First-principles data

Ag4NiIn3 [P2/m], +3% biaxial strain in the (100) plane
functional: PET-OMat-S (machine-learned potential)
volume per atom: 20 Å3/atom

LaScAl2O6 [P4/mmm]
functional: GGA-PBEsol
volume per atom: 10 Å3/atom

In3Al2GaN5As [Cm], ε_[010] = -1%, uniaxial
functional: GGA-PBEsol
volume per atom: 15 Å3/atom

AgHg2GaS2Se2 [Cm]
functional: r²SCAN
volume per atom: 25 Å3/atom

Mn3Co5 [Pmm2], +1.5% biaxial strain in the (001) plane
functional: PET-OMat-S (machine-learned potential)
volume per atom: 11 Å3/atom

Ba2SrCaP2O [Immm]
functional: r²SCAN
volume per atom: 27 Å3/atom

V4WC4O [R-3m]
functional: r2SCAN+rVV10
volume per atom: 9 Å3/atom

HfTeSe4 [C2/m]
functional: rev-vdW-DF2
volume per atom: 26 Å3/atom

BaAu2 [Cmmm]
functional: HSE
volume per atom: 29 Å3/atom
experiment: BaAu2 (P6/mmm): volume = 27.44 Å³/atom (diffraction)

α-TiCl3
functional: r2SCAN+rVV10
volume per atom: 22 Å3/atom
experiment: volume = 24.04 Å³/atom (diffraction)

β-SnS [Cmcm]
functional: SCAN+rVV10
volume per atom: 24 Å3/atom
experiment: SnS (Pnma): volume = 24.31 Å³/atom (diffraction)

LaHf [Pm-3m]
functional: r²SCAN
volume per atom: 28 Å3/atom

CdHg2ZnTe4 [I-4], +1.6% (001) biaxial strain
functional: r²SCAN
volume per atom: 34 Å3/atom

TaCu2 [Fmmm]
functional: GGA-PBEsol
remark: doubtful: it relaxed to a cell whose proportions differ from the given one's by over 8%
volume per atom: 14 Å3/atom

PdNi4Cu4In3 [P3m1], external pressure of 3 GPa
functional: r²SCAN
volume per atom: 13 Å3/atom

MgPd4Zn2Ga [Cmmm]
functional: PET-OMat-S (machine-learned potential)
volume per atom: 15 Å3/atom

Ru2Pd3Pt3 [C222]
functional: r²SCAN
volume per atom: 15 Å3/atom

Pd5CuIn4 [P4/mmm]
functional: r²SCAN
volume per atom: 17 Å3/atom

CdHgZnS3 [P3m1]
functional: LDA
volume per atom: 22 Å3/atom

AuCu5Sn2 [Pmm2]
functional: r²SCAN
volume per atom: 15 Å3/atom

Sc4SeS3 [Cmmm]
functional: r²SCAN
volume per atom: 18 Å3/atom

3R-TaS2, -0.5% (0001) biaxial strain
functional: BEEF-vdW
volume per atom: 21 Å3/atom
experiment: unstrained TaS2 (Fmm2): volume = 35.06 Å³/atom (diffraction)

Hf2NbSe3Te3 [P3m1]
functional: r2SCAN+rVV10
volume per atom: 27 Å3/atom

chalcopyrite-type CuPN2
functional: HSE
volume per atom: 10 Å3/atom

LaCo2B2 [I4/mmm], ε_[001] = +1.5%, uniaxial
functional: PET-MAD-S 1.6 (machine-learned potential)
volume per atom: 13 Å3/atom

Hf3Zr3GaBi2 [P-62m], +4.5% (11-20) biaxial strain
functional: GGA-PBEsol
volume per atom: 23 Å3/atom

Zr4N3 [Cmmm]
functional: r²SCAN
volume per atom: 14 Å3/atom

Cr4TiSe8 [P-3m1]
functional: GGA-PBEsol
volume per atom: 19 Å3/atom

In2PAs [P3m1]
functional: r²SCAN
volume per atom: 27 Å3/atom

TaNi4Al3 [P4/mmm]
functional: PET-OMat-S (machine-learned potential)
volume per atom: 13 Å3/atom

BiSbO4 [Cmmm]
functional: optPBE-vdW
volume per atom: 15 Å3/atom
experiment: BiSbO4 (C2/c): volume = 12.86 Å³/atom (293 K, diffraction)

WTi2S2Se4 [P3m1]
functional: r2SCAN+D3(BJ)
volume per atom: 21 Å3/atom